BeZn3Se4 (P-43m), +1.5% uniaxial strain along [001]
functional: DFT-PBEsol
hole mass (harmonic mean over directions): 0.316 m_e
energy relative to the unstrained cell: 0.931 meV/atom
uniaxial stress, positive in tension: 0.925 GPa

Sc<sub>2</sub>SeTe<sub>2</sub> (R3m), +2.4% equibiaxial strain in (0001)
functional: r2SCAN+rVV10
hole mass (harmonic mean over directions): 0.602 m_e
energy relative to the unstrained cell: 9.423 meV/atom
mean in-plane stress, positive in tension: 2.236 GPa

dithallium oxide (R-3m), +0.75% axial strain in the [11-20] direction
functional: rev-vdW-DF2
hole mass (harmonic mean over directions): 0.171 m_e
energy relative to the unstrained cell: 0.113 meV/atom
uniaxial stress, positive in tension: 0.285 GPa

Pb<sub>4</sub>CdS<sub>5</sub> (I4/mmm), +1% axial strain in the [100] direction
functional: DFT-PBEsol
hole mass (harmonic mean over directions): 0.204 m_e
energy relative to the unstrained cell: 0.440 meV/atom
uniaxial stress, positive in tension: 0.620 GPa

C<sub>6</sub>F<sub>4</sub>S<sub>4</sub> (P2<sub>1</sub>/c)
functional: r2SCAN+D3(BJ)
hole mass (harmonic mean over directions): 1.927 m_e

hafnium(IV) silicate (Cmmm), biaxially strained by +2.4% in the (010) plane, cell otherwise fixed
functional: DFT (LDA)
hole mass (harmonic mean over directions): 1.616 m_e

PtGe<sub>2</sub>O<sub>4</sub> (P2<sub>1</sub>/c)
functional: rev-vdW-DF2
remark: doubtful: the gap is so narrow that the bands may be inverted
hole mass (harmonic mean over directions): 1.050 m_e

Hf<sub>2</sub>SnS<sub>2</sub>Se<sub>4</sub> (P3m1)
functional: DFT (LDA)
remark: doubtful: the gap is so narrow that the bands may be inverted
hole mass (harmonic mean over directions): 0.250 m_e

InGa<sub>2</sub>B<sub>3</sub>N<sub>6</sub> (P-62m)
functional: rev-vdW-DF2
remark: doubtful: it relaxed to a cell whose proportions differ from the given one's by over 8%
hole mass (harmonic mean over directions): 0.431 m_e

Sr4ZnCdSi4O2S12 (P-4), +2% uniaxial strain along [100]
functional: r2SCAN+D3(BJ)-ATM
hole mass (harmonic mean over directions): 1.321 m_e
energy relative to the unstrained cell: 1.871 meV/atom
uniaxial stress, positive in tension: 1.331 GPa

bismuth oxyselenide (I4/mmm), +1.5% axial strain in the [100] direction
functional: LAK
hole mass (harmonic mean over directions): 0.563 m_e
energy relative to the unstrained cell: 1.588 meV/atom
uniaxial stress, positive in tension: 1.822 GPa
measured: unstrained Bi2O2Se (I4/mmm): hole mass 2.41 m_e (single crystal, longitudinal, ARPES)

Ag<sub>2</sub>SbInTe<sub>4</sub> (C2)
functional: DFT-r2SCAN
remark: doubtful
hole mass (harmonic mean over directions): 0.661 m_e

BaHOI (P6<sub>3</sub>mc)
functional: MS-B86bl
hole mass (harmonic mean over directions): 1.315 m_e

In2AlPAs2 (P3m1), at 3 GPa
functional: MS1
hole mass (harmonic mean over directions): 0.176 m_e

Al<sub>2</sub>In<sub>2</sub>STe<sub>3</sub> (P3m1)
functional: vdW-DF-cx
hole mass (harmonic mean over directions): 0.213 m_e

Ba2Lu2O5 (Ima2), +0.75% biaxial strain in the (100) plane
functional: DFT-r2SCAN
remark: doubtful
hole mass (harmonic mean over directions): 0.905 m_e